Compound; Space group; System; Method; Result; observed
Hf2GaC; R-3m; -; PBEsol; DOS within ~0.4 eV of EF 0.320 states/eV per atom; -
triclinic PtTa2Te6; P-1; -; r2SCAN+D3(BJ); DOS within ~0.4 eV of EF 0.484 states/eV per atom; -
rhombohedral Zr2Ir3In2; R-3m; -; SevenNet-0 (machine-learned potential); formation energy -0.63 eV per atom; -
hexagonal SrRh6As4; P-6m2; -; rev-vdW-DF2; DOS within ~0.4 eV of EF 0.494 states/eV per atom; -
(100)-oriented tetragonal SrB2C2 surface; P4/mbm; film thickness 8.1 Å; PBEsol; conduction band minimum below the vacuum level 3.59 eV; -
Ca3Ag2Zn; P4/mmm; (101) surface, 10.3 Å film; PBEsol; specific surface energy 0.87 J/m2; -
wurtzite-derived beryllium silicon nitride; -; -; r²SCAN; "cell length a 4.973 Å; unit cell dimension b 5.746 Å; lattice parameter c 4.676 Å"; a = 4.977, b = 5.747, c = 4.674 Å (diffraction, on the paper's own axes)
MgV4AlC2; P-6m2; -; HSE06; DOS within ~0.2 eV of EF 0.450 states/eV per atom; -